DFT results

| Formula | Symmetry | System | Theory | Calculated band gap [eV] | experiment |
|---|---|---|---|---|---|
| Sr2ZnCoO4 | #26 | - | r2SCAN+U | 1.82 | - |
| ScRh3Ge | Pnma | - | r²SCAN | 0.00 | - |
| InRuO4 | #14 | - | r²SCAN | 0.63 | - |
| germanium(IV) nitride (Ge3N4) | #215 | - | DD-r2SCANH with spin-orbit coupling | 3.67 | - |
| gallia (Ga2O3) | #9 | - | DD-RSH-CAM with spin-orbit coupling | 6.10 | Ga2O3 (beta (monoclinic), C2/m): band gap = 4.7 eV (XPS O 1s energy loss) |
| CoTa2S6 | #166 | - | r2SCAN+rVV10 | 0.00 | - |
| Na15Sn4ReO18F2 | #2 | - | GW (G0W0@HSE06) | 5.27 | - |
| NiScAlS4 | P2/c | - | r2SCAN+rVV10 | 1.01 | - |
| Rb3SeS2 | #71 | - | DD-RSH-CAM with spin-orbit coupling | 3.96 | - |
| W19MoSi4 | Pmmm | - | r²SCAN | 0.00 | - |
| Li8NbSe6 | #148 | - | r²SCAN | 0.21 | - |
| ferric bromide (FeBr3) | #167 | - | r2SCAN+U+rVV10 | 1.21 | - |
| Be19B2C9 | #160 | - | r2SCANh | 1.26 | - |
| Ga5Ge3 | #10 | no spin | r²SCAN | 0.00 | - |
| Bi4O5S | #37 | - | r2SCAN+rVV10 | 1.10 | - |
| ZnNbF6 | I4/m | - | r²SCAN | 2.91 | - |
| Pd2O(SO4) | #64 | - | r2SCAN+rVV10 | 0.35 | - |
| Sr7Sc6ZrO18 | R-3 | - | HSE06 | 4.81 | - |
| tetragonal LaBiOS2 | - | - | HSE06 | 1.24 | band gap = 1.0 eV (tetragonal layered, CeOBiS2 type, powder, diffuse reflectance) |
| HgIn2Te3I2 | #5 | - | HSE06 | 1.85 | - |
| Cs6Pb3SnTe | #186 | - | HSE06 | 1.36 | - |
| Fe4CoB3 | #140 | - | PBEsol | 0.00 | - |
| Mn2Ni2GeSi | #26 | - | r²SCAN | 0.00 | - |
| BaSrYNbO6 | #216 | - | r²SCAN | 3.54 | - |